Simulation summary

Task: estimate the G0W0 from r2SCAN result for ZrGeTe$_{4}$ (Cmc2$_{1}$).
Answer: one-shot GW band gap 0.66 eV
Experimentally, ZrGeTe4 (Cmc21) has a band gap of 0.5 eV (photoresponse onset).

Q: What does G0W0 from r2SCAN give for SiAs$_{4}$Te$_{7}$ (P$\bar{3}$m1)?
A: The one-shot GW band gap is 0.34 eV.

Q: What does G0W0 from r2SCAN give for Tl$_{3}$AsO$_{4}$ (thallous arsenate) (P6$_{3}$)?
A: The one-shot GW band gap is 4.22 eV.

Task: estimate the G0W0 from r2SCAN result for Mg4HgS5 (R3m).
Answer: one-shot GW band gap 2.73 eV

Q: What does G0W0 from r2SCAN give for Ba$_{2}$MgSi$_{2}$O$_{7}$ (dibarium magnesium disilicate) (P$\bar{4}$2$_{1}$m)?
A: The one-shot GW band gap is 7.58 eV.
In the lab, Ba2MgSi2O7 (phase not stated) shows a band gap of 7.44 eV (approximate, host of Eu-doped phosphor, photoluminescence excitation).

Q: What does G0W0 from r2SCAN give for Rb2WO4 (C2/m)?
A: The one-shot GW band gap is 7.40 eV.

Task: estimate the G0W0 from r2SCAN result for Ti3SnO8 (P2).
Answer: one-shot GW band gap 4.19 eV

Q: What does G0W0 from r2SCAN give for ScSeS (P$\bar{1}$)?
A: The one-shot GW band gap is 1.95 eV.

Q: What does G0W0 from r2SCAN give for Li$_{2}$CdCl$_{4}$ (Imma)?
A: The one-shot GW band gap is 6.55 eV.

Q: What does G0W0 from r2SCAN give for Zn$_{2}$AlO$_{2}$N (Cmc2$_{1}$)?
A: The one-shot GW band gap is 3.91 eV.

Task: estimate the G0W0 from r2SCAN result for YO(OH) (yttrium oxide hydroxide) (P2$_{1}$/m).
Answer: one-shot GW band gap 6.54 eV

Task: estimate the G0W0 from r2SCAN result for Ba2BiNbO6 (R-3).
Answer: one-shot GW band gap 3.39 eV
Experimentally, Ba2BiNbO6 (double perovskite, R-3) has a band gap of 2.8 eV (film, 300 K, UV-vis-NIR absorption).

Task: estimate the G0W0 from r2SCAN result for Rb2SiF6 (Fm-3m).
Answer: one-shot GW band gap 12.71 eV

Task: estimate the G0W0 from r2SCAN result for AlGeTe (R$\bar{3}$m).
Answer: one-shot GW band gap 1.31 eV

Task: estimate the G0W0 from r2SCAN result for Ga$_{2}$SnTe (I$\bar{4}$2d).
Answer: one-shot GW band gap 0.65 eV

Q: What does G0W0 from r2SCAN give for Pb3(PO4)2 (C2/c)?
A: The one-shot GW band gap is 5.72 eV.

Task: estimate the G0W0 from r2SCAN result for pyrochlore cadmium pyrotantalate (against: water).
Answer: one-shot GW band gap 3.84 eV
Experiment gives it a band gap of 3.35 eV.

Q: What does G0W0 from r2SCAN give for In$_{6}$WO$_{12}$ (R$\bar{3}$)?
A: The one-shot GW band gap is 3.86 eV.

Task: estimate the G0W0 from r2SCAN result for zinc blende ZnS.
Answer: one-shot GW band gap 3.70 eV
Experiment gives ZnS (F-43m) a band gap of 3.7 eV (zincblende, 300 K).

Task: estimate the G0W0 from r2SCAN result for Sm$_{3}$SbO$_{3}$ (C2/m) (remark: 4f levels left out).
Answer: one-shot GW band gap 1.49 eV

Q: What does G0W0 from r2SCAN give for Cd$_{2}$P$_{2}$O$_{7}$ (cadmium diphosphate) (P$\bar{1}$)?
A: The one-shot GW band gap is 5.77 eV.

Task: estimate the G0W0 from r2SCAN result for δ′-strontium metasilicate (P2$_{1}$/c).
Answer: one-shot GW band gap 7.85 eV

Q: What does G0W0 from r2SCAN give for apatite-type Ba$_{5}$(AsO$_{4}$)$_{3}$F?
A: The one-shot GW band gap is 7.35 eV.

Q: What does G0W0 from r2SCAN give for Sr$_{3}$(BO$_{3}$)As (P6$_{3}$/mmc)?
A: The one-shot GW band gap is 3.45 eV.

Q: What does G0W0 from r2SCAN give for calcite-type AlBO3 (R-3c)?
A: The one-shot GW band gap is 9.45 eV.

Q: What does G0W0 from r2SCAN give for SrBi$_{2}$O$_{4}$ (C2/m)?
A: The one-shot GW band gap is 4.19 eV.

Q: What does G0W0 from r2SCAN give for monoclinic Na2O10Te2U (#12)?
A: The one-shot GW band gap is 4.50 eV.

Q: What does G0W0 from r2SCAN give for Ga$_{4}$GeC$_{4}$ (P6$_{3}$mc) (atoms: as cut)?
A: The one-shot GW band gap is 1.58 eV.

Task: estimate the G0W0 from r2SCAN result for BiO$_{2}$ (dibismuth tetroxide) (C2/c).
Answer: one-shot GW band gap 2.15 eV
When it is measured, the band gap is 2.0 eV (powder).

Q: What does G0W0 from r2SCAN give for HgBe$_{2}$Se$_{3}$ (Fdd2)?
A: The one-shot GW band gap is 2.88 eV.

Q: What does G0W0 from r2SCAN give for SiTe$_{2}$ (silicon ditelluride) (Fdd2)?
A: The one-shot GW band gap is 2.14 eV.

Task: estimate the G0W0 from r2SCAN result for LiBiO$_{2}$ (P4/nmm).
Answer: one-shot GW band gap 1.64 eV